Computed values

rutile SnO2 (P42/mnm), (001) surface, 4.9 Å film; r²SCAN+rVV10; calculated smallest direct gap 1.064 eV; vs measured: bulk SnO2 (P42/mnm): band gap 3.6 eV (300 K, optical)
Mo2WS2Se4 (Cm), 2D sheet, layer count 2; HSE06@PBE; calculated smallest direct gap 2.081 eV
germanium monosulfide (R3m), 2D sheet, 1L; PBE0@PBE; calculated smallest direct gap 4.203 eV; vs measured: bulk GeS (Pnma): smallest direct gap 1.6 eV (single crystal, room-temperature absorption)
GeSiO4 (P-421m), (100) surface, 4.3 Å film; HSE06@PBE; calculated smallest direct gap 4.993 eV
Cu2WP2Cl2 (Fmm2), sheet, 1 layer; PBE+D3(BJ); calculated smallest direct gap 0.832 eV
InScY2N4 (100) (I4/mmm), t_film = 9.5 Å; PBE0; calculated smallest direct gap 1.979 eV
AlPO4 (I-4), (100) surface, 7.6 Å film; DFT (PBE); calculated smallest direct gap 3.718 eV
Ga3AlAs4 (Cm), (010) surface, 9.9 Å film; PBEsol+D3(BJ); calculated smallest direct gap 1.471 eV; vs measured: Ga0.75Al0.25As (alloy, F-43m): band gap 1.81 eV (film, 300 K, direct, reflectivity)
wurtzite aluminium phosphide (P63mc); HSE06@PBE; calculated smallest direct gap 3.224 eV; vs measured: AlP (F-43m): smallest direct gap 3.62 eV (experimental value from Madelung's handbook)
KMgBi, (100) film, about 7 Å thick (on the ordered crystal's own axes), with In for the outermost K; HSE06 hybrid DFT; calculated smallest direct gap 0.502 eV
chalcopyrite cadmium germanium phosphide (110) (I-42d), t_film = 4.0 Å; HSE06@PBE; calculated smallest direct gap 1.936 eV; vs measured: bulk CdGeP2 (I-42d): band gap 1.7 eV (single crystal, absorption edge and electroreflectance)
Ga2CuAgO4 (11-20) (P-6m2), t_film = 6.0 Å; DFT (PBEsol); calculated smallest direct gap 0.579 eV
Sn2Ge2SSe3 (Pm), sheet, 1 layer; DFT-LDA; calculated smallest direct gap 1.169 eV
matlockite-type BaFCl (P4/nmm); DFT (PBE); calculated smallest direct gap 5.444 eV
hafnon (hafnium orthosilicate), (110) face, t_film = 7.0 Å; HSE06@PBE; calculated smallest direct gap 5.992 eV
orthorhombic germanium monoselenide; HSE06@PBE; calculated smallest direct gap 1.363 eV; vs measured: smallest direct gap 1.15 eV (single crystal, room-temperature absorption)
Al2GaAs3 (010) (Imm2), t_film = 6.1 Å; HSE06@PBE; calculated smallest direct gap 1.406 eV
CdBaPF (100) (P4/nmm), t_film = 13.1 Å; DFT (PBE); calculated smallest direct gap 1.148 eV
Al6SbAs5 (P31m); SCAN; calculated smallest direct gap 1.780 eV
ZnCd2Te3 (100) (Imm2), t_film = 6.7 Å; DFT (PBE); calculated smallest direct gap 1.649 eV
β-tin(IV) nitride (0001) (P63/m), t_film = 8.6 Å; r2SCAN meta-GGA; calculated smallest direct gap 0.345 eV; vs measured: bulk Sn3N4 (γ, spinel, Fd-3m): band gap 1.6 eV (direct, approximate)
CdCl2 (R-3m); WC; calculated smallest direct gap 3.521 eV; vs measured: band gap 6.4 eV (single crystal, near-normal-incidence reflectance)
B2 potassium iodide; HSEsol; calculated smallest direct gap 4.491 eV; vs measured: KI (Fm-3m): band gap 6.17 eV
orthorhombic BaCl2 (Pnma), (010) surface, 4.7 Å film; PBE0@PBE; calculated smallest direct gap 7.953 eV